Calculated properties

Compound	Symmetry	System	lab value	Functional	Remark	Result
Li4NI	R-3m, #166	-	-	HSE03	-	calculated largest eigenvalue gap in the neighborhood of the Fermi level 2.432 eV; calculated HOMO-LUMO energy gap ΔE_HL 2.432 eV
wurtzite magnesium telluride	-	neutral vacant Mg site, simulation box of 36 atoms	undoped MgTe (β, wurtzite, P63mc): band gap 3.49 eV (direct)	HSEsol	-	calculated largest eigenvalue gap in the neighborhood of the Fermi level 2.478 eV; total spin magnetic moment of the cell 2 μ_B; largest single-site spin moment (m_max) 0.294 μ_B
Ba4Ta2O9	P6_3/m, #176	Ti substitutional on Ta, site fraction 1/4	-	HSEsol	-	calculated largest eigenvalue gap in the neighborhood of the Fermi level 4.770 eV; calculated HOMO-LUMO energy gap ΔE_HL 0.507 eV; total spin magnetic moment of the cell 1 μ_B; largest single-site spin moment (m_max) 0.228 μ_B
ordered Hf0.75Zr0.25O2	P2/m, #10	neutral Zr-on-Hf antisite (site 2 of 2), simulation box of 24 atoms	-	GGA-PBE	-	calculated largest eigenvalue gap in the neighborhood of the Fermi level 3.703 eV; calculated HOMO-LUMO energy gap ΔE_HL 3.703 eV
ordered Ge0.25Si0.75O2	Immm, #71	-	-	GGA-PBE	-	calculated largest eigenvalue gap in the neighborhood of the Fermi level 3.573 eV; calculated HOMO-LUMO energy gap ΔE_HL 3.573 eV
TaPO5	C2/c, #15	Sn substitutional on P, site fraction 1/4	-	GGA-PBEsol	-	calculated largest eigenvalue gap in the neighborhood of the Fermi level 3.517 eV; calculated HOMO-LUMO energy gap ΔE_HL 0.000 eV
ordered Mg0.375Zn0.625O	Cm, #8	Ga substitutional on Zn (site 2 of 4), site fraction 1/10	-	GGA-PBE	-	calculated largest eigenvalue gap in the neighborhood of the Fermi level 1.393 eV; calculated HOMO-LUMO energy gap ΔE_HL 0.000 eV
ordered Hg0.5Zn0.5S0.5Se0.5	R3m, #160	neutral vacant S site, simulation box of 28 atoms	-	GGA-PBEsol	-	calculated largest eigenvalue gap in the neighborhood of the Fermi level 1.309 eV; calculated HOMO-LUMO energy gap ΔE_HL 1.309 eV
wolframite-type zinc tungstate	-	-	-	HSEsol	-	calculated largest eigenvalue gap in the neighborhood of the Fermi level 4.178 eV; calculated HOMO-LUMO energy gap ΔE_HL 4.178 eV
InGa2AlO6	R3	-	-	GGA-PBE	-	calculated largest eigenvalue gap in the neighborhood of the Fermi level 2.626 eV; calculated HOMO-LUMO energy gap ΔE_HL 2.626 eV
HfTiO4	Cm	-	HfTiO4 (orthorhombic, Pbcn): optical gap 3.42 eV (film, as deposited, indirect allowed transition, XPS Hf:Ti 0.48:0.52, optical absorption)	PBE0	-	calculated largest eigenvalue gap in the neighborhood of the Fermi level 5.377 eV; calculated HOMO-LUMO energy gap ΔE_HL 5.377 eV
rutile MgF2	P42/mnm	-	optical gap 11.8 eV (single crystal, approximate one-photon absorption edge)	PBE0@PBE	-	calculated largest eigenvalue gap in the neighborhood of the Fermi level 9.902 eV; calculated HOMO-LUMO energy gap ΔE_HL 9.902 eV
Cd3ZnS2Te2	Cmm2	neutral Cd-on-Te antisite, 32-atom cell	-	PBE+D4	-	calculated largest eigenvalue gap in the neighborhood of the Fermi level 0.885 eV; calculated HOMO-LUMO energy gap ΔE_HL 0.885 eV
2H-MoS2	P63/mmc	W substituting for Mo, under +0.75% of biaxial strain in the (0001) plane, 1 in 8	-	GGA-PBE	-	calculated largest eigenvalue gap in the neighborhood of the Fermi level 0.783 eV; calculated HOMO-LUMO energy gap ΔE_HL 0.783 eV
2H-aluminum nitride	-	C substitutional on N, 5.56% C-doped, under -0.5% (0001) epitaxial strain	undoped AlN (adamantine, P63mc): band gap 6.2 eV (300 K)	vdW-DF-cx	-	calculated largest eigenvalue gap in the neighborhood of the Fermi level 3.808 eV; calculated HOMO-LUMO energy gap ΔE_HL 0.000 eV
beta-silicon nitride	-	S substitutional on N (site 1 of 2), site fraction 1/24	undoped Si3N4 (amorphous): band gap 5.0 eV (approximate value)	PBE0@PBE	-	calculated largest eigenvalue gap in the neighborhood of the Fermi level 3.616 eV; calculated HOMO-LUMO energy gap ΔE_HL 1.491 eV; total spin magnetic moment of the cell 1 μ_B; largest single-site spin moment (m_max) 0.048 μ_B
HgAl2Se4	C2, #5	at a (110) biaxial strain of +3%	-	GGA-PBEsol	-	calculated largest eigenvalue gap in the neighborhood of the Fermi level 1.257 eV; calculated HOMO-LUMO energy gap ΔE_HL 1.257 eV
half-Heusler yttrium platinum antimonide	-	-	band gap 0.16 eV (high-temperature resistivity)	GGA-PBEsol	doubtful: the result may owe much to the strain of another method's geometry	calculated largest eigenvalue gap in the neighborhood of the Fermi level 0.212 eV; calculated HOMO-LUMO energy gap ΔE_HL 0.212 eV
ordered BaZr0.5Ti0.5O3	Fm-3m, #225	Sb substitutional on Zr, site fraction 1/4	undoped BaZr0.5Ti0.5O3 (alloy, Pm-3m): band gap 3.3 eV (diffuse reflectance)	r²SCAN	-	calculated largest eigenvalue gap in the neighborhood of the Fermi level 1.764 eV; calculated HOMO-LUMO energy gap ΔE_HL 0.000 eV
Al2SeS	R3m	-	-	PBE+D3(BJ)	-	calculated largest eigenvalue gap in the neighborhood of the Fermi level 1.275 eV; calculated HOMO-LUMO energy gap ΔE_HL 1.275 eV
MgZn5O6	Cm, #8	Ga substitutional on Zn (site 4 of 5), site fraction 1/15	-	PBEsol+D3(BJ)	-	calculated largest eigenvalue gap in the neighborhood of the Fermi level 0.960 eV; calculated HOMO-LUMO energy gap ΔE_HL 0.000 eV
GaAl2B3N6	Cm	neutral N vacancy (next to 2 Al and 2 B), 36-atom cell	-	HSE06@PBE	-	calculated largest eigenvalue gap in the neighborhood of the Fermi level 1.632 eV; calculated HOMO-LUMO energy gap ΔE_HL 1.146 eV; total spin magnetic moment of the cell 1 μ_B; largest single-site spin moment (m_max) 0.078 μ_B
Ge2Si	Pmn2_1, #31	Ga substitutional on Ge (next to 3 Ge and 1 Si), site fraction 1/16	-	LAK	-	calculated largest eigenvalue gap in the neighborhood of the Fermi level 0.731 eV; calculated HOMO-LUMO energy gap ΔE_HL 0.000 eV
2H-tungsten diselenide	P6_3/mmc, #194	neutral Li interstitial, simulation box of 24 atoms	undoped WSe2 (2H, P63/mmc): band gap 1.3 eV (time-resolved ARPES)	rev-vdW-DF2	-	calculated largest eigenvalue gap in the neighborhood of the Fermi level 0.861 eV; calculated HOMO-LUMO energy gap ΔE_HL 0.000 eV